Simulation summary

HISS+SOC predicts that MgB2GeO6 [R-3] (+1.5% biaxial strain in the (11-20) plane) has a calculated VBM–CBM gap of 7.51 eV.
HSEsol gives ordered Na0.5Li1.5O [P-4m2] a calculated VBM–CBM gap of 5.44 eV.
MN15-L predicts that VMo3Cu4Al4 [I4mm] (at 4 GPa) has a calculated VBM–CBM gap of 0.00 eV.
r2SCAN+D3(BJ) predicts that phase III nitrate of potash (+0.5% biaxial strain in the (10-10) plane) has a calculated VBM–CBM gap of 3.52 eV.
v2-sregTM gives V4GaSn [P4/mmm] a calculated VBM–CBM gap of 0.00 eV.
GW (G0W0 from r2SCAN) predicts that Ag2Pb2S3 [C2/m] has a calculated VBM–CBM gap of 1.00 eV.
HSE06 gives Sr2RhGaN [P4/mmm] a calculated VBM–CBM gap of 0.00 eV.
optB88-vdW predicts that CsScSe2 [C2/c] has a calculated VBM–CBM gap of 1.96 eV.
HSE06 predicts that Cs2SeF2BrCl3 [Fmm2] has a calculated VBM–CBM gap of 3.16 eV.
HSE06 predicts that MnCoNi4 [Pmm2] (at 20 GPa) has a calculated VBM–CBM gap of 0.00 eV.
HISS predicts that SrCa2Ga2As4 [C2/m] has a calculated VBM–CBM gap of 0.65 eV.
evGW0@PBEsol gives V4Co4SiGe3 [P-43m] (at 4 GPa) a calculated VBM–CBM gap of 1.00 eV.
rSCAN predicts that Cu2ZnAl [Fm-3m] (on the lattice of Ir2ZnAl) has a calculated VBM–CBM gap of 0.00 eV.
SCAN0 predicts that In2Ga2S5Se [C2] (-3% uniaxial strain along [100]) has a calculated VBM–CBM gap of 1.98 eV.
In experiments on unstrained ZnP2 (P41212), the band gap is 2.18 eV (single crystal, 293 K). evGW0@r2SCAN gives zinc diphosphide [I4122] (on the lattice of CdP2) a calculated VBM–CBM gap of 1.15 eV.
HSE06 gives Rb2I2BrCl [Cm] a calculated VBM–CBM gap of 2.96 eV.
In experiments on unstrained MoTe2 (2H, P63/mmc), the band gap is 1.0 eV (indirect, bulk). HSE06 predicts that 2H-MoTe2 [P63/mmc] (-1.5% uniaxial strain along [1-100]) has a calculated VBM–CBM gap of 1.21 eV.
DD-r2SCANH+SOC predicts that MgZnGeO4 [Imma] (on the lattice of MgZnSnO4) has a calculated VBM–CBM gap of 4.71 eV.
HSEsol+SOC gives Hg2PtCu3 [P-3m1] a calculated VBM–CBM gap of 0.00 eV.
HSE06 predicts that In3AlSb4 [Pm] has a calculated VBM–CBM gap of 0.72 eV.
HSE06 predicts that Mg3ZnSn2O8 [R-3m] has a calculated VBM–CBM gap of 3.09 eV.
optB86b-vdW predicts that Na2CoSnO4 [P2/m] has a calculated VBM–CBM gap of 0.18 eV.
HSE06 gives Hg2Sn4Se5Te [P3m1] a calculated VBM–CBM gap of 0.00 eV.
HSE12 predicts that MgGa2SiN4 [Pmm2] has a calculated VBM–CBM gap of 3.27 eV.
HSEsol predicts that Ir2AlGa [Fm-3m] has a calculated VBM–CBM gap of 0.00 eV.
r2SCAN0 gives Li2TlGaTe4 [I-4] (+1% uniaxial strain along [001]) a calculated VBM–CBM gap of 2.42 eV.
HSE06 predicts that ordered Sc0.6Ga0.4N [R-3m] has a calculated VBM–CBM gap of 2.04 eV.
HISS predicts that RbTaF6 [Fm-3m] has a calculated VBM–CBM gap of 9.90 eV.
HSE06 gives K4SiGeSb4 [I222] a calculated VBM–CBM gap of 1.03 eV.
HISS gives Pb3ZnSe4 [I-42m] a calculated VBM–CBM gap of 1.22 eV.
HISS gives ordered InSb0.25P0.75 [Pm-3m] a calculated VBM–CBM gap of 0.00 eV.
Experiment gives unstrained Hf3N4 (I-43d) a band gap of 1.8 eV (at an unstated temperature, by x-ray absorption and emission). GW (G0W0 from r2SCAN) gives Th3P4-type trihafnium tetranitride (-1.5% uniaxial strain along [110]) a calculated VBM–CBM gap of 1.59 eV.